Calculated properties

Formula; Symmetry; Case; Theory; Remark; Result; experimental value
monoclinic MoNbSe4; Cm, #8; -; r2SCAN+rVV10; doubtful: it includes the strain energy of another functional's geometry; formation energy -0.85 eV/atom; -
rhombohedral Ag3SbSe3; R3c, #161; Cd incorporated on the Sb sublattice, site fraction 1/4; DFT-PBE; -; substitution energy 0.08 eV; -
CoSnCl6; R3; -; rev-vdW-DF2; -; "density of states within about 0.2 eV of the Fermi level 0.816 states/eV per atom; spin polarisation near the Fermi level -99.82 %; largest spin moment on one atom 2.460 μB"; -
monoclinic ZrLi2O3; C2/c, #15; -; DFT-PBE; -; "lattice constant a 5.454 Å; lattice constant b 9.076 Å; lattice constant c 5.454 Å; density 4.084 g/cm³; mean distance to the nearest neighbour 2.082 Å; β of the conventional cell 112.7 °"; a = 5.422, b = 9.022, c = 5.419 Å (neutron powder diffraction, on the paper's own axes), density = 4.15 g/cm³ (298 K, theoretical density)
Ti5MoIr6; Pm; neutral Ir vacancy (site 4 of 6), 24-atom cell; DFT-PBE; -; density of states within about 0.4 eV of the Fermi level 0.735 states/eV per atom; -
AuCu3-type Ga3Lu; -; neutral missing Ga atom, 32-atom cell, Ga-rich growth conditions; DFT-PBEsol; doubtful; formation energy 1.20 eV; -
tetragonal Al2Ga2Ce(100) surface; I4/mmm, #139; 4.2 Å slab; DFT-PBEsol; -; "density of states within about 0.2 eV of the Fermi level 1.812 states/eV per atom; spin polarisation near the Fermi level 61.90 %; largest spin moment on one atom 0.887 μB"; -
low cristobalite (SiO2); -; (001) facet, 5.2 Å slab; DFT (LDA); -; electron affinity 4.54 eV; SiO2 (amorphous): electron affinity = 0.9 eV (300 K, approximate)
ZrSnS3Se; P3m1; neutral S vacancy (site 1 of 3), 24-atom cell; PBE+D3(BJ); -; "mean outward shift of the defect site's first shell of neighbours 0.015 Å; largest shift of a host atom 0.666 Å"; -
trigonal Pb2AlCo2(10-10) surface; P-3m1, #164; 10.4 Å slab; RPBE; -; work function 3.43 eV; -
monoclinic MoWS3Se; Cm, #8; neutral missing Se atom, relative to the pure elements, supercell of 36 atoms; DFT-PBE; doubtful: it includes the strain energy of another functional's geometry; formation energy 2.09 eV; -
monoclinic Cu2PdPt(010) surface; C2/m, #12; 8.2 Å slab; DFT-PBE; -; work function 4.78 eV; -